Computed values

At the PET-OMat-S (machine-learned potential) level, NbAs (niobium monoarsenide) in I4$_1$md, No. 109 shows a compression modulus of 161 GPa. In experiments on it, the bulk modulus is 179.6 GPa (tetragonal, powder, 300 K, high-pressure XRD).
According to DFT-LDA, TiZrS$_2$Se$_2$ in P-3m1, No. 164 (remark: doubtful) has a density of electronic states g(E) within roughly 0.2 eV on either side of the Fermi level of 0.250 states/eV per atom.
At the RPBE level, ordered Ta$_{0.5}$Nb$_{0.5}$C in P-6m2, No. 187 (at 3 GPa) shows an atomic volume of 11.3 Å³/atom.
According to rev-vdW-DF2, TaWS4 in P-6m2 has an E$_f$ of -1.07 eV atom⁻¹.
At the GGA-PBE level, TaWC2 in R-3m (+2.4% uniaxial strain along [1-100], other dimensions held) (remark: doubtful: the k-mesh, or the interpolation on it, may be too coarse) shows a density of electronic states g(E) within roughly 0.2 eV on either side of the Fermi level of 0.398 states/eV per atom.
According to optB86b-vdW, LiScS2 in P3m1 (+1.5% biaxial strain in the (0001) plane, other dimensions held) has a calculated minimum direct band gap of 1.604 eV.
At the PBE+D3(BJ) level, ordered GaSe$_{0.5}$S$_{0.5}$ in P3m1, No. 156 shows a conduction-band effective mass of 0.16 m0.
At the LDA+SOC level, Ge$_2$SbGaTe$_5$ in P3m1, No. 156 (+1.5% (0001) biaxial strain) shows a calculated band-gap energy of 0.00 eV.
At the GGA-PBE level, RuCoSi$_2$ in P2$_1$, No. 4 (-4.5% (001) biaxial strain) shows a density of electronic states g(E) within roughly 0.2 eV on either side of the Fermi level of 0.686 states/eV per atom.
According to GGA-PBE, α-cristobalite silicon dioxide (+2.4% [100] uniaxial strain) has a hole effective mass (harmonic mean over directions) of 1.663 m0.
According to SevenNet-0 (machine-learned potential), a sheet of TaS2 (-1% biaxial strain in its plane) has a lowest zone-centre optic mode frequency (negative when imaginary) of 131.4 cm^-1.
At the GW (G₀W₀@PBE) level, M'-type yttrium orthotantalate shows a calculated minimum direct band gap of 6.192 eV. In the lab, YTaO4 (C2/c) shows an optical gap of 5.0 eV (single crystal, absorption edge from Tauc plots of polarized transmittance).
At the PBE+D3(BJ) level, ordered W$_{0.5}$Mo$_{0.5}$S$_2$ in R3m, No. 160 (+3% (0001) biaxial strain) shows an out-of-plane strain ε$_⊥$ for the (0001) orientation of -1.479 %.
According to MACE-MPA-0 (machine-learned potential), Ba$_3$Ru$_2$O$_7$ in I4/mmm, No. 139 (+2% [001] uniaxial strain) has an atomic volume of 15.0 Å³/atom.
According to GGA-PBE, VTaNbC$_3$ in P3m1, No. 156 has a density of electronic states g(E) within roughly 0.2 eV on either side of the Fermi level of 0.401 states/eV per atom.
According to SevenNet-l3i5 (machine-learned potential), Y$_3$Sc$_4$N$_7$ in Cm, No. 8 has an atomic volume of 13.0 Å³/atom.